First-principles data

1. GeSiO4 [P21]: RPBE+D3 calculated band gap E_g 4.3 eV
2. W2MoTe6, freestanding sheet: DFT-PBEsol calculated band gap E_g 1.2 eV
3. BaSrHf2O6 [Imm2]: DFT (LDA) calculated band gap E_g 3.7 eV
4. tetragonal spinel ZnMn2O4: DFT-PBE calculated band gap E_g 0.8 eV; vs experimental value: band gap 1.7 eV (spinel, p-type)
5. SnCdSe2, sheet, on the lattice of SnHgSe2: HSE06@PBE calculated band gap E_g 2.3 eV
6. Pb4S3Se [#69]: mBJ calculated band gap E_g 1.1 eV
7. HfSe2 [#14], -2% biaxial strain in the (100) plane: HSE06@PBE calculated band gap E_g 1.4 eV; vs experimental value: unstrained HfSe2 (CdI2-type layered hexagonal, P-3m1): band gap 1.22 eV (single crystal, 300 K, optical absorption)
8. YbMn2Sb2 [#164]: r2SCAN+rVV10 (remark: 4f levels left out) calculated band gap E_g 0.3 eV; vs experimental value: band gap 0.4 eV (single crystal, thermal activation of resistance)
9. beta-GaSe [#194], +2% biaxial strain in the (0001) plane: GW (G0W0@PBE) calculated band gap E_g 1.2 eV; vs experimental value: unstrained GaSe (P63/mmc): band gap 2.0 eV
10. AlB3As4 [#215]: DFT-PBEsol calculated band gap E_g 0.8 eV
11. AuCr2GaO4 [C2/m], -2% biaxial strain in the (001) plane: DFT-PBEsol (remark: not the ground state) calculated band gap E_g 0.0 eV
12. GeC5Si2 [#8], -2% uniaxial strain along [100]: HSE06@PBE calculated band gap E_g 2.0 eV